1. cadmium indium selenide (CdIn2Se4) (R-3m, #166): HSE06+D3 calculated VBM–CBM gap 0.72 eV [measured: CdIn2Se4 (P-42m): band gap = 1.55 eV (photocurrent spectral response in a photoelectrochemical cell)]
2. NaTl2TaTe4 (I-42m, #121): HSE06 calculated VBM–CBM gap 1.61 eV
3. rubidium azide (RbN3) (C2/m, #12): r2SCAN+rVV10 calculated minimum vertical gap between the valence and conduction bands 4.95 eV
4. lithium cobalt oxide (LiCoO2) (P6_3/mmc, #194): r2SCAN+U enthalpy of formation -1.65 eV atom⁻¹ [measured: LiCoO2 (R-3m): formation enthalpy = -679.6 kJ/mol (powder, 300 K)]
5. CaRu2Si2 (I4/mmm, #139): r2SCAN enthalpy of formation -0.79 eV atom⁻¹
6. Li3VS4 (I-42m, #121): r2SCAN+rVV10 with independent particles and HSE06's gap, where absorption reaches 1 per μm (remark: by direct transitions alone, 0.18 eV above the indirect gap) E(α = 1 μm⁻¹) 2.80 eV
7. CsLaHg2Cd2 (P-3m1, #164): r2SCAN total magnetic moment per atom 0.00 μ_B/atom
8. Sr4SiAs4 (I-42m): r2SCAN+rVV10 with independent particles and r2SCAN+rVV10's gap, where absorption reaches 1 per μm (remark: by direct transitions alone, 0.21 eV above the indirect gap) E(α = 1 μm⁻¹) 1.22 eV